HSE06 gives Bi2OS2 (space group C2/m) a theoretical electronic band gap of 2.06 eV. Experiment gives Bi2OS2 (tetragonal layered, CeOBiS2 type, P4/nmm) a band gap of 0.99 eV (powder, diffuse reflectance).

HSE06 predicts that SbTeSe (space group No. 12) has a theoretical electronic band gap of 0.38 eV.

HSE06 predicts that NdPa2O6 (space group No. 71) (remark: 4f levels left out) has a theoretical electronic band gap of 0.98 eV.

HSE06 predicts that Cs2Sr3Cl8 (space group No. 12) has a theoretical electronic band gap of 6.52 eV.